{"compound": "antifluorite Be₂Si", "system": "under biaxial strain of +1% in the (001) plane", "method": "SevenNet-l3i5 (machine-learned potential)", "average volume per atom [Å^3/atom]": 12.3}
{"compound": "TiCo2Al", "space_group": "P4/mmm", "system": "+3% biaxial strain in the (110) plane", "method": "GGA-PBE", "remark": "doubtful", "average volume per atom [Å^3/atom]": 12.8}
{"compound": "Mg₂MnRhNi₄C₂", "space_group": "No. 139", "method": "PET-OMat-S (machine-learned potential)", "remark": "not the ground state", "average volume per atom [Å^3/atom]": 11.5}
{"compound": "CaCH2O3Cl", "space_group": "C2/m", "system": "-1.5% biaxial strain in the (001) plane", "method": "PET-OMat-S+D3(BJ) (machine-learned potential)", "average volume per atom [Å^3/atom]": 11.6, "expt.": "unstrained CaCH2O3Cl (C2/m): volume = 11.88 Å³/atom (diffraction)"}
{"compound": "Pb₂TiSnO₆", "space_group": "No. 225", "method": "PET-MAD-S 1.6 (machine-learned potential)", "average volume per atom [Å^3/atom]": 12.9}
{"compound": "NaAgH₂O₂", "space_group": "No. 18", "system": "+2% strain applied along the [100] axis", "method": "GGA-PBEsol", "average volume per atom [Å^3/atom]": 10.7}
{"compound": "Hg2AsCl", "space_group": "R3m", "method": "GGA-PBE", "average volume per atom [Å^3/atom]": 32.3}
{"compound": "zinc-blende cadmium(II) selenide", "system": "-0.5% strain applied along the [110] axis", "method": "MACE-MPA-0 (machine-learned potential)", "average volume per atom [Å^3/atom]": 30.3, "expt.": "unstrained CdSe (P63mc): volume = 28.05 Å³/atom (diffraction)"}
{"compound": "ZrFe₆Ge₆", "space_group": "No. 191", "method": "GGA-PBE", "average volume per atom [Å^3/atom]": 13.8, "expt.": "volume = 13.59 Å³/atom (diffraction)"}
{"compound": "wurtzite magnesium telluride", "system": "+1% strain applied along the [1-100] axis", "method": "r2SCAN+rVV10", "average volume per atom [Å^3/atom]": 33.5, "expt.": "unstrained MgTe (P63mc): volume = 32.42 Å³/atom (diffraction)"}
{"compound": "antifluorite Li2S", "space_group": "Fm-3m", "method": "DFT-LDA", "average volume per atom [Å^3/atom]": 14.4, "expt.": "volume = 15.62 Å³/atom (diffraction)"}
{"compound": "InAlO3", "space_group": "P63/mmc", "method": "SevenNet-0 (machine-learned potential)", "average volume per atom [Å^3/atom]": 11.3}